DFT results

We ran SevenNet-l3i5 (machine-learned potential) on Mg2AuCu3 (R-3m) and found that its second-order elastic constant C44 is 27.13 GPa.

We ran MACE-MPA-0 (machine-learned potential) on rutile SnO2 (P42/mnm) and found that its second-order elastic constant C44 is 86.03 GPa, its Poisson's ratio (Voigt–Reuss–Hill average) is 0.290, its longitudinal wave speed cL in a polycrystal is 6.559 km s⁻¹, its speed of sound (shear waves, polycrystal) is 3.564 km s⁻¹ and its Debye temperature from elastic constants is 509.6 K. Experiment gives it a C44 of 103 GPa (single crystal, ultrasonic pulse superposition), a Poisson's ratio of 0.29 (single crystal, Voigt-Reuss-Hill average of ultrasonic elastic constants), a longitudinal speed of sound of 7.046 km/s (single crystal, Voigt-Reuss-Hill average of ultrasonic elastic constants), a transverse speed of sound of 3.84 km/s (rutile) and a Debye temperature of 555 K (single crystal, from elastic constants, from ultrasonic elastic constants).

We ran EAM (force field) on tetragonal Pt₅CoFe₂ (P4/mmm, No. 123) and found that its second-order elastic constant C44 is 96.93 GPa.

We ran PET-OMat-S (machine-learned potential) on rhombohedral Ti₂CSi (R3̄m, No. 166) and found that its second-order elastic constant C44 is 71.05 GPa, its Poisson's ratio (Voigt–Reuss–Hill average) is 0.279, its longitudinal wave speed cL in a polycrystal is 7.879 km s⁻¹, its speed of sound (shear waves, polycrystal) is 4.362 km s⁻¹ and its Debye temperature from elastic constants is 613.7 K.

We ran MACE-MPA-0 (machine-learned potential) on rhombohedral NiCoRu₂Si₈ (R3m, No. 160) and found that its second-order elastic constant C44 is 38.51 GPa.

When Gd2AuSb4 (P-4m2) is calculated with SevenNet-0 (machine-learned potential), the second-order elastic constant C44 is 10.08 GPa, the Poisson's ratio (Voigt–Reuss–Hill average) is 0.406, the longitudinal wave speed cL in a polycrystal is 3.085 km s⁻¹, the speed of sound (shear waves, polycrystal) is 1.229 km s⁻¹ and the Debye temperature from elastic constants is 137.9 K.

When trigonal Ge₃S₂Se (P3̄m1, No. 164) is calculated with DFT (r2SCAN), the second-order elastic constant C44 is 67.82 GPa, the Poisson's ratio (Voigt–Reuss–Hill average) is 0.207, the longitudinal wave speed cL in a polycrystal is 5.177 km s⁻¹, the speed of sound (shear waves, polycrystal) is 3.147 km s⁻¹ and the Debye temperature from elastic constants is 378.6 K.

When trigonal MoSSe (P3m1, No. 156) is calculated with rev-vdW-DF2, the second-order elastic constant C44 is 12.63 GPa.

We ran MACE-MPA-0 (machine-learned potential) on InAuSb2 (P-4m2) and found that its second-order elastic constant C44 is 11.72 GPa, its Poisson's ratio (Voigt–Reuss–Hill average) is 0.418, its longitudinal wave speed cL in a polycrystal is 2.745 km s⁻¹, its speed of sound (shear waves, polycrystal) is 1.028 km s⁻¹ and its Debye temperature from elastic constants is 108.4 K.

When rhombohedral V₃CrO₆ (R3, No. 146) is calculated with PET-OMat-S (machine-learned potential), the second-order elastic constant C44 is 90.11 GPa.

We ran Stillinger-Weber (force field) on trigonal Zn₅HgSe₂Te₄ (P3m1, No. 156) and found that its second-order elastic constant C44 is 22.20 GPa, its Poisson's ratio (Voigt–Reuss–Hill average) is 0.325, its longitudinal wave speed cL in a polycrystal is 3.863 km s⁻¹, its speed of sound (shear waves, polycrystal) is 1.967 km s⁻¹ and its Debye temperature from elastic constants is 217.9 K.

When In3AlSb4 (P3m1) is calculated with PET-OMAD-S (machine-learned potential), the second-order elastic constant C44 is 17.73 GPa, the Poisson's ratio (Voigt–Reuss–Hill average) is 0.291, the empirical Vickers hardness estimate is 3.153 GPa, the longitudinal wave speed cL in a polycrystal is 3.631 km s⁻¹, the speed of sound (shear waves, polycrystal) is 1.970 km s⁻¹ and the Debye temperature from elastic constants is 203.8 K.

When tetragonal Ni₉FeMn₂ (P4/mmm, No. 123) is calculated with MEAM (force field), the second-order elastic constant C44 is 98.14 GPa.

We ran Stillinger-Weber (force field) on trigonal ordered HgS₀.₇₅Te₀.₂₅ (P3m1, No. 156) and found that its second-order elastic constant C44 is 18.52 GPa, its Poisson's ratio (Voigt–Reuss–Hill average) is 0.355, its longitudinal wave speed cL in a polycrystal is 3.280 km s⁻¹, its speed of sound (shear waves, polycrystal) is 1.555 km s⁻¹ and its Debye temperature from elastic constants is 173.8 K.

When rhombohedral ordered GeS₀.₅Se₀.₅ (R3̄m, No. 166) is calculated with MACE-MPA-0 (machine-learned potential), the second-order elastic constant C44 is 52.42 GPa, the Poisson's ratio (Voigt–Reuss–Hill average) is 0.286, the longitudinal wave speed cL in a polycrystal is 4.680 km s⁻¹, the speed of sound (shear waves, polycrystal) is 2.564 km s⁻¹ and the Debye temperature from elastic constants is 306.3 K.

When tetragonal TiSnPb₂O₆ (P4mm, No. 99) is calculated with DFT-PBE (remark: doubtful: the cell is unstable against strain in DFT), the second-order elastic constant C44 is 22.87 GPa, the Poisson's ratio (Voigt–Reuss–Hill average) is 0.324, the longitudinal wave speed cL in a polycrystal is 4.178 km s⁻¹, the speed of sound (shear waves, polycrystal) is 2.131 km s⁻¹ and the Debye temperature from elastic constants is 296.1 K.

When tetragonal Sr₂K₅Sb₃ (I4/mmm, No. 139) is calculated with MACE-MPA-0 (machine-learned potential), the second-order elastic constant C44 is 9.58 GPa, the Poisson's ratio (Voigt–Reuss–Hill average) is 0.252, the longitudinal wave speed cL in a polycrystal is 3.144 km s⁻¹, the speed of sound (shear waves, polycrystal) is 1.811 km s⁻¹ and the Debye temperature from elastic constants is 172.4 K.

We ran PET-OMat-S (machine-learned potential) on Ga2AlP2Sb (P3m1) (on the lattice of Ga2AlAs2Sb) and found that its second-order elastic constant C44 is 31.71 GPa, its Poisson's ratio (Voigt–Reuss–Hill average) is 0.180, its longitudinal wave speed cL in a polycrystal is 4.813 km s⁻¹, its speed of sound (shear waves, polycrystal) is 3.005 km s⁻¹ and its Debye temperature from elastic constants is 333.8 K.

When trigonal Zn₃HgS₂Se₂ (P3m1, No. 156) is calculated with MACE-MPA-0 (machine-learned potential), the second-order elastic constant C44 is 21.07 GPa, the Poisson's ratio (Voigt–Reuss–Hill average) is 0.316, the longitudinal wave speed cL in a polycrystal is 4.059 km s⁻¹, the speed of sound (shear waves, polycrystal) is 2.105 km s⁻¹ and the Debye temperature from elastic constants is 244.5 K.

We ran MACE-MPA-0 (machine-learned potential) on rhombohedral NiCaO₂ (R3̄m, No. 166) and found that its second-order elastic constant C44 is 87.25 GPa, its Poisson's ratio (Voigt–Reuss–Hill average) is 0.247, its longitudinal wave speed cL in a polycrystal is 7.497 km s⁻¹, its speed of sound (shear waves, polycrystal) is 4.344 km s⁻¹ and its Debye temperature from elastic constants is 635.3 K.

When trigonal NbGeCSi (P3m1, No. 156) is calculated with PET-OMAD-S (machine-learned potential), the second-order elastic constant C44 is 50.32 GPa, the Poisson's ratio (Voigt–Reuss–Hill average) is 0.320, the longitudinal wave speed cL in a polycrystal is 5.972 km s⁻¹, the speed of sound (shear waves, polycrystal) is 3.073 km s⁻¹ and the Debye temperature from elastic constants is 405.6 K.

We ran DFT-PBEsol on face-centered cubic Ti and found that its second-order elastic constant C44 is 59.81 GPa, its Poisson's ratio (Voigt–Reuss–Hill average) is 0.355, its longitudinal wave speed cL in a polycrystal is 5.905 km s⁻¹, its speed of sound (shear waves, polycrystal) is 2.797 km s⁻¹ and its Debye temperature from elastic constants is 367.1 K. Experimentally, Ti (P63/mmc) has a Poisson's ratio of 0.32 (298 K), a longitudinal speed of sound of 6260 m/s (293 K), a transverse speed of sound of 3.12 km/s and a Debye temperature of 430 K (approximate value).

When SnSiO4 (P-421m) is calculated with DFT (r2SCAN), the second-order elastic constant C44 is 137.6 GPa, the Poisson's ratio (Voigt–Reuss–Hill average) is 0.258, the longitudinal wave speed cL in a polycrystal is 8.539 km s⁻¹, the speed of sound (shear waves, polycrystal) is 4.877 km s⁻¹ and the Debye temperature from elastic constants is 753.6 K.

We ran PET-OMAD-S (machine-learned potential) on rhombohedral MoHfLi₂O₆ (R3, No. 146) and found that its second-order elastic constant C44 is 69.08 GPa, its Poisson's ratio (Voigt–Reuss–Hill average) is 0.241, its longitudinal wave speed cL in a polycrystal is 5.737 km s⁻¹, its speed of sound (shear waves, polycrystal) is 3.349 km s⁻¹ and its Debye temperature from elastic constants is 504.5 K.

We ran GFN1-xTB (tight binding) on wurtzite InAs (P6₃mc, No. 186) and found that its second-order elastic constant C44 is 11.39 GPa, its Poisson's ratio (Voigt–Reuss–Hill average) is 0.376, its empirical Vickers hardness estimate is 2.170 GPa, its longitudinal wave speed cL in a polycrystal is 3.587 km s⁻¹, its speed of sound (shear waves, polycrystal) is 1.601 km s⁻¹ and its Debye temperature from elastic constants is 176.9 K. Measurements on InAs (F-43m) find a Poisson's ratio of 0.282 (isotropic average of measured elastic constants), a longitudinal speed of sound of 4.28 km/s and a transverse speed of sound of 2.35 km/s. Measurements on InAs (sphalerite, F-43m) find a microindentation hardness of 330 kgf/mm², or 3.24 GPa. Measurements on InAs (zinc blende, F-43m) find a Debye temperature of 247 K.

We ran PET-OMat-S (machine-learned potential) on tetragonal Sn₂Ni₃Mn₃ (P4mm, No. 99) and found that its second-order elastic constant C44 is 82.88 GPa.

We ran DFT-PBEsol on trigonal Sn₃S₂Se (P3̄m1, No. 164) and found that its second-order elastic constant C44 is 51.94 GPa, its Poisson's ratio (Voigt–Reuss–Hill average) is 0.266, its longitudinal wave speed cL in a polycrystal is 4.285 km s⁻¹, its speed of sound (shear waves, polycrystal) is 2.420 km s⁻¹ and its Debye temperature from elastic constants is 275.7 K.

When hexagonal Sr₃SSe₂ (P6̄m2, No. 187) is calculated with PET-OMat-S+D3(BJ) (machine-learned potential), the second-order elastic constant C44 is 30.18 GPa.

We ran r2SCAN+D4 on tetragonal CdKSb (P4/nmm, No. 129) and found that its second-order elastic constant C44 is 10.16 GPa, its Poisson's ratio (Voigt–Reuss–Hill average) is 0.276, its longitudinal wave speed cL in a polycrystal is 3.077 km s⁻¹, its speed of sound (shear waves, polycrystal) is 1.712 km s⁻¹ and its Debye temperature from elastic constants is 179.4 K. Experiment gives CdKSb (P4/nmm) a longitudinal speed of sound of 2.688 km/s (tetragonal, ceramic, 300 K, ultrasonic echometer) and a transverse speed of sound of 1.565 km/s (tetragonal, ceramic, 300 K, ultrasonic echometer).

When tetragonal Al₃NSb₂ (I4̄m2, No. 119) is calculated with SevenNet-l3i5 (machine-learned potential) (remark: doubtful: it relaxed to a cell whose proportions differ from the given one's by over 8%), the second-order elastic constant C44 is 22.69 GPa, the Poisson's ratio (Voigt–Reuss–Hill average) is 0.391, the longitudinal wave speed cL in a polycrystal is 4.403 km s⁻¹, the speed of sound (shear waves, polycrystal) is 1.866 km s⁻¹ and the Debye temperature from elastic constants is 226.3 K.

We ran DFT-PBE on Al (Fm-3m) and found that its second-order elastic constant C44 is 35.10 GPa. As measured, Al (Fm-3m) has a C44 of 28.5 GPa (fcc).

When hexagonal AlW₂N (P6₃/mmc, No. 194) is calculated with PET-OMat-S (machine-learned potential), the second-order elastic constant C44 is 107.2 GPa.